[r²SCAN] trigonal U5CN3 in P3m1, No. 156: net magnetization = 0.2 μB per atom
[GGA-PBE] cubic Sb2O3 in I213, No. 199: cell volume per atom = 41 Å³/atom [experiment: Sb2O3 (Fd-3m): volume 17.34 Å³/atom (diffraction)]
[r2SCAN+rVV10] rhombohedral AlSbO3 in R3m, No. 160: theoretical energy band gap = 3.5 eV
[r2SCAN+U+rVV10] monoclinic Ti2O3 in C2/c, No. 15: theoretical density = 4.49 g cm⁻³, energy relative to competing phases = 6 meV per atom [experiment: Ti2O3 (hexagonal, R-3c): density 4.6 g/cm³ (theoretical density)]
[r2SCAN+rVV10] NaHg2O2I in P6222: bulk modulus K = 43 GPa
[rev-vdW-DF2] SrIF in P4/nmm: theoretical difference between the minimum direct gap and the fundamental band gap of the freestanding monolayer = 0.05 eV, isolated-layer ionization energy IE (work function if metallic) = 6.88 eV, vacuum level offset ΔE_vac between the two sides of an isolated layer = 0.00 eV, theoretical bulk-to-monolayer band-gap widening = 0.17 eV, net magnetic moment per unit area of a freestanding monolayer = 0 μB per nm²
[HSEsol] double perovskite Cs2InSbCl6: cell volume per atom = 34 Å³/atom
[r²SCAN] hexagonal ZrPdAl in P-62m, No. 189: cell volume per atom = 18 Å³/atom